With DFT-PBE, we obtain for CaTc₂Si₂C (P4/mmm) a V/N of 15.2 Å^3/atom.

In the lab, Ca2AgSi3 (Fmmm) shows a volume of 21.55 Å³/atom (diffraction). With DFT-r2SCAN, we obtain for Ca2AgSi3 (Fmmm) a V/N of 21.5 Å^3/atom.

Calculations on RbLiSnO₂ (rubidium lithium tin oxide) (C2/m) with DFT-r2SCAN yield a DOS effective mass of electrons mde of 1.01 m_e, a smallest principal value of the conduction-band effective mass tensor of 0.66 m_e, a largest principal value of the conduction-band effective mass tensor of 2.61 m_e, an energy of the next band above the CBM at the same k-point, relative to the CBM of 1.77 eV, a hole DOS mass of 4.09 m_e and a hole effective mass in the lightest direction of 2.49 m_e.

With HSE06+D3, we obtain for PbSnI₄ (lead tin iodide) (C2/m) a calculated Eg^dir of 2.47 eV, a calculated band gap including spin-orbit coupling of 1.91 eV, a crystallographic density Dx of 5.79 g/cc and an energy relative to competing phases of 7 meV atom⁻¹.

Calculations on HfCuGe2 (P4/nmm) with DFT-r2SCAN yield a formation energy per atom of -0.41 eV atom⁻¹.

With DFT-r2SCAN, we obtain for VP3 (Pnma) (no spin) a formation energy per atom of -0.37 eV atom⁻¹.

With a calculation of effective masses (r²SCAN on HSE06's structure, without spin-orbit coupling), we obtain for Li₄ZnP₂ (lithium zinc phosphide) (R3m) a r²SCAN mean hole effective mass mh* of 0.43 m_e, a DOS effective mass of electrons mde of 0.85 m_e, a smallest principal value of the conduction-band effective mass tensor of 0.37 m_e, a largest principal value of the conduction-band effective mass tensor of 0.47 m_e, an energy of the next band above the CBM at the same k-point, relative to the CBM of 1.73 eV and a hole DOS mass of 0.85 m_e.

Calculations on HfZrO2Se2 (P21) with DFT-HSE06 yield a calculated Eg of 3.02 eV.

Calculations on BiSb₃O₆ (P1) with DFT-HSE06 yield a calculated Eg of 3.27 eV.

With DFT-r2SCAN, we obtain for NaCe₂N₃ (sodium cerium nitride) (Immm) a formation energy per atom of -1.32 eV atom⁻¹.

With G0W0@r²SCAN (with r²SCAN's spin-orbit coupling added), we obtain for BaZnAsH (P3m1) a calculated Eg^dir (G0W0+SOC) of 2.07 eV and a smallest vertical gap minus band gap by single-shot GW including spin-orbit effects of 0.18 eV.

With DFT-r2SCAN, we obtain for KBa₄Nb₃S₁₂ (potassium barium niobium sulfide) (P1̄) a bulk modulus B of 21 GPa.